DFT results

Formula & Space group & Case & measured & Method & Result \\
\hline
SrPd$_7$ & No. 225 & at the lattice parameters of CaPd$_7$ & - & PBEsol & near-Fermi-level density of states (DOS, window half-width ≈ 0.2 eV) 1.338 states/eV per atom \\
MoIr$_5$ & No. 65 & at the lattice parameters of CrIr$_5$ & - & LDA & near-Fermi-level density of states (DOS, window half-width ≈ 0.2 eV) 0.712 states/eV per atom \\
γ′-Ni$_3$Al & No. 221 & uniaxial [001] strain of +2% & unstrained Ni3Al (cubic Cu3Au type (L1_2), Pm-3m): ordered moment 0.075 μB (for Ni, magnetisation) & LDA & near-Fermi-level density of states (DOS, window half-width ≈ 0.2 eV) 1.083 states/eV per atom; average v$_F$ 2.187 10⁵ m/s; spin polarization near E$_F$ -15.06 %; highest spin magnetic moment among all atomic sites 0.115 μ_B; energy difference ΔE with respect to the unstrained lattice 1.964 meV per atom; uniaxial stress (+ tensile, − compressive) 3.018 GPa \\
MgTiAuPd & No. 216 & - & - & PBEsol & near-Fermi-level density of states (DOS, window half-width ≈ 0.2 eV) 0.826 states/eV per atom; average v$_F$ 3.749 10⁵ m/s; VRH shear modulus G 44.83 GPa; VRH-averaged elastic modulus E 121.2 GPa; elastic stiffness c11 168.2 GPa; elastic stiffness c12 120.8 GPa \\
L12 NbRu$_3$ & - & uniaxial [001] strain of +2% & - & SCAN & near-Fermi-level density of states (DOS, window half-width ≈ 0.2 eV) 1.026 states/eV per atom; average v$_F$ 5.090 10⁵ m/s; energy difference ΔE with respect to the unstrained lattice 4.498 meV per atom; uniaxial stress (+ tensile, − compressive) 5.346 GPa \\
Ba$_4$PtP & No. 10 & +1% (010) biaxial strain & - & rSCAN & near-Fermi-level density of states (DOS, window half-width ≈ 0.2 eV) 0.641 states/eV per atom \\
La2Rh2Sb & Immm & - & - & HISS+SOC & near-Fermi-level density of states (DOS, window half-width ≈ 0.2 eV) 0.357 states/eV per atom \\
HfTi$_2$O & No. 65 & - & - & r²SCAN & near-Fermi-level density of states (DOS, window half-width ≈ 0.2 eV) 0.472 states/eV per atom; average v$_F$ 3.641 10⁵ m/s \\
Sn$_2$HfTe$_6$ & No. 12 & - & - & r2SCAN+rVV10 & near-Fermi-level density of states (DOS, window half-width ≈ 0.2 eV) 0.420 states/eV per atom; VRH shear modulus G 11.85 GPa; VRH-averaged elastic modulus E 30.80 GPa; Voigt-Reuss-Hill Poisson ratio ν$_{VRH}$ 0.299 \\
IrCu$_3$ & No. 47 & - & - & LDA & near-Fermi-level density of states (DOS, window half-width ≈ 0.2 eV) 0.697 states/eV per atom; average v$_F$ 4.534 10⁵ m/s \\
CoTlSi & No. 11 & - & - & LDA & near-Fermi-level density of states (DOS, window half-width ≈ 0.2 eV) 0.569 states/eV per atom \\
VWCo2Sb2 & P-4m2 & - & - & rSCAN & near-Fermi-level density of states (DOS, window half-width ≈ 0.2 eV) 0.662 states/eV per atom; spin polarization near E$_F$ 92.50 %; highest spin magnetic moment among all atomic sites 2.317 μ_B \\
Ba$_2$N$_2$Br & No. 15 & - & - & PBEsol & near-Fermi-level density of states (DOS, window half-width ≈ 0.2 eV) 0.448 states/eV per atom; VRH shear modulus G 21.13 GPa; VRH-averaged elastic modulus E 54.09 GPa; Voigt-Reuss-Hill Poisson ratio ν$_{VRH}$ 0.280; polycrystalline P-wave velocity 3.605 km/s; transverse wave speed c$_T$ in a polycrystalline solid 1.994 km/s \\
Nb2VSi2 & P4/mbm & - & - & vdW-DF-cx & near-Fermi-level density of states (DOS, window half-width ≈ 0.2 eV) 0.768 states/eV per atom \\
Pt$_2$CuAl & No. 139 & - & - & r2SCAN+rVV10 & near-Fermi-level density of states (DOS, window half-width ≈ 0.2 eV) 0.228 states/eV per atom; average v$_F$ 10.08 10⁵ m/s \\
BaAgGa3 & I4mm & - & - & PBEsol & near-Fermi-level density of states (DOS, window half-width ≈ 0.2 eV) 0.421 states/eV per atom; VRH shear modulus G 27.99 GPa; VRH-averaged elastic modulus E 72.16 GPa; elastic stiffness c11 91.28 GPa; elastic stiffness c12 25.80 GPa; elastic stiffness c13 49.14 GPa \\
Sr$_4$CoCuAg$_2$N$_2$ & No. 139 & - & - & r2SCAN+rVV10 & near-Fermi-level density of states (DOS, window half-width ≈ 0.2 eV) 0.383 states/eV per atom; spin polarization near E$_F$ -17.53 %; highest spin magnetic moment among all atomic sites 1.603 μ_B \\
TiNiCuAl & No. 216 & - & - & PBEsol & near-Fermi-level density of states (DOS, window half-width ≈ 0.2 eV) 0.511 states/eV per atom; average v$_F$ 3.154 10⁵ m/s \\
AuZn$_5$ & No. 189 & pressure: 5 GPa & - & r²SCAN & near-Fermi-level density of states (DOS, window half-width ≈ 0.2 eV) 0.152 states/eV per atom \\
WAg$_5$ & No. 155 & - & - & HISS & near-Fermi-level density of states (DOS, window half-width ≈ 0.2 eV) 0.478 states/eV per atom; VRH shear modulus G 35.58 GPa; VRH-averaged elastic modulus E 97.52 GPa; elastic stiffness c11 225.3 GPa; elastic stiffness c12 112.9 GPa; elastic stiffness c13 68.76 GPa \\
MgAuZn2 & I4/mmm & on the lattice of MgPdZn2 & - & LDA & near-Fermi-level density of states (DOS, window half-width ≈ 0.2 eV) 0.273 states/eV per atom; average v$_F$ 9.858 10⁵ m/s \\
CuAu2AsS4 & I-42m & - & - & rVV10 & near-Fermi-level density of states (DOS, window half-width ≈ 0.2 eV) 0.205 states/eV per atom \\
InAl$_2$NSb$_2$ & No. 8 & - & - & rev-vdW-DF2 & near-Fermi-level density of states (DOS, window half-width ≈ 0.2 eV) 0.281 states/eV per atom \\
MgHfCu4 & F-43m & - & - & LDA & near-Fermi-level density of states (DOS, window half-width ≈ 0.2 eV) 0.344 states/eV per atom \\